Calculations on Ti substituting for Nb in ZrNbC2 [R-3m] (1 in 7) with PBEsol yield a density of states within about 0.4 eV of the Fermi energy of 0.293 states/eV per atom.
Calculations on HfCs2S3(010) [P21/m] (3.9 Å thick layer) with PBEsol yield an ionization potential of 4.61 eV.
Calculations on In2PAs(11-20) [P3m1] (8.4 Å thick layer) with PBEsol yield an E_surf of 0.53 J/m2.
With r2SCAN, we obtain for Be4Se3S [P-43m] a volume of 16.5 Å³/atom.
With r2SCAN, we obtain for a neutral vacancy on the Zr sublattice (V_Zr) in ZrHfO4 [P-4m2] (24-site supercell) a total spin moment per cell of 4 Bohr magnetons and a largest atomic spin magnetic moment of 0.675 Bohr magnetons.
With PBEsol, we obtain for CrB-type NiZr an E_f of -0.47 eV/atom. In experiments on NiZr (Cmcm), the formation enthalpy is -101 kJ/mol (298 K, direct synthesis calorimetry).
With PBEsol, we obtain for NbLaBa2O6(010) [C2/m] (12.1 Å thick layer) an EA of 2.37 eV.
With PET-OMAD-S (machine-learned potential), we obtain for GaZr2Sb(010) [Amm2] (7.7 Å thick layer) an E_surf of 1.69 J/m2.